| Compound | Space group | System | experimental value | Theory | Remark | Highest zone-center phonon [cm-1] |
|---|---|---|---|---|---|---|
| hexagonal BeNaP | P-6m2 | - | - | HSE06 hybrid DFT | without LO-TO splitting | 673 |
| orthorhombic Ga2KF7 | Cmmm | - | - | r2SCAN meta-GGA | without LO-TO splitting | 577 |
| Nb2MoRu | Fm-3m | - | - | DFT (PBEsol) | without LO-TO splitting | 226 |
| cubic ordered FrBa0.5Sr0.5F3 | Fm-3m | under biaxial strain of -2% in the (111) plane | - | HSE06 hybrid DFT | doubtful: the cell may not be fully relaxed; without LO-TO splitting | 427 |
| orthorhombic CaTlCsBrI3 | Imm2 | - | - | HSE06 hybrid DFT | without LO-TO splitting | 215 |
| orthorhombic In2Ga3N4Sb | Imm2 | - | - | r2SCAN meta-GGA | without LO-TO splitting | 669 |
| tetragonal AuRhLa2C | P4/mmm | - | - | PET-MAD-S 1.6 (machine-learned potential) | without LO-TO splitting | 740 |
| BaBiO2Cl | Cmcm | - | - | r2SCAN meta-GGA | without LO-TO splitting | 563 |
| As2SO6 | C2/c | - | - | r2SCAN meta-GGA | without LO-TO splitting | 1270 |
| tetragonal Pt2Zr | I4/mmm | - | - | DFT (PBEsol) | without LO-TO splitting | 168 |
| 2H-SiC | P63mc | +1.6% biaxial strain in the (11-20) plane | unstrained SiC (3C (zinc blende), F-43m): highest zone-centre phonon 797.5 cm⁻¹ (292 K, FTIR reflectance) | r2SCAN meta-GGA | without LO-TO splitting | 814 |
| cubic RuNbAs | F-43m | - | - | DFT-LDA | without LO-TO splitting | 252 |
| W2Ta | Cmcm | - | - | MACE-MPA-0 (machine-learned potential) | without LO-TO splitting | 194 |
| cubic WV4Hf | F-43m | constrained to the TiV4W lattice | - | r2SCAN meta-GGA | without LO-TO splitting | 382 |
| monoclinic Hg3PClI2 | Pm | - | - | PET-MAD-S 1.6 (machine-learned potential) | without LO-TO splitting | 329 |
| AgAlSn | F-43m | - | - | HSE06 hybrid DFT | without LO-TO splitting | 167 |
| monoclinic Ga4Se3S2 | C2/m | - | - | DFT (PBEsol) | without LO-TO splitting | 272 |
| tetragonal AgRu4MoNb2 | P4/mmm | - | - | MACE-MPA-0 (machine-learned potential) | without LO-TO splitting | 202 |
| tetragonal BiHgLaO | P4/nmm | - | - | DFT-LDA | without LO-TO splitting | 363 |
| rhombohedral ordered Si0.25Ge0.75 | R3m | under biaxial strain of +3% in the (0001) plane | - | Tersoff (force field) | without LO-TO splitting | 420 |
| tetragonal AgRbC2 | P4/mmm | - | highest zone-centre phonon 1961 cm⁻¹ (powder, Raman) | DFT-LDA | without LO-TO splitting | 1998 |
| tetragonal Ag2MgSiS4 | I-42m | at 1 gigapascals | - | DFT (PBEsol) | without LO-TO splitting | 503 |
| Tl2PdHgCl6 | C2/m | +3% shear strain between [001] and [010] | - | r2SCAN meta-GGA | without LO-TO splitting | 353 |
| white tin (Sn) | - | uniaxially strained by -2.4% along [100] | unstrained Sn (beta-Sn, body-centred tetragonal, I41/amd): highest zone-centre phonon 125.1 cm⁻¹ (300 K, Raman scattering) | HSE06 hybrid DFT | without LO-TO splitting | 133 |
| orthorhombic GaB4As4Sb | Imm2 | constrained to the GaB4P4Sb lattice | - | r2SCAN meta-GGA | without LO-TO splitting | 759 |
| rhombohedral Al3Ga4PAs6 | R3m | constrained to the In4Al3PAs6 lattice | - | r2SCAN meta-GGA | without LO-TO splitting | 364 |
| IrGa2 | Fm-3m | - | - | r2SCAN meta-GGA | without LO-TO splitting | 187 |
| HfPtPd2 | P4/mmm | - | - | HSEsol+SOC | without LO-TO splitting | 208 |
| BeHgCdTe3 | Imm2 | - | - | r2SCAN meta-GGA | without LO-TO splitting | 422 |
| trigonal ReVS3Te | P3m1 | - | - | rVV10 | without LO-TO splitting | 387 |
| rhombohedral ordered In0.2Ga0.8P0.6As0.4 | R3m | uniaxially strained by +1% along [11-20] | - | HSE06 hybrid DFT | without LO-TO splitting | 383 |
| tetragonal Sn3AgEu | I4mm | - | - | HISS | without LO-TO splitting | 181 |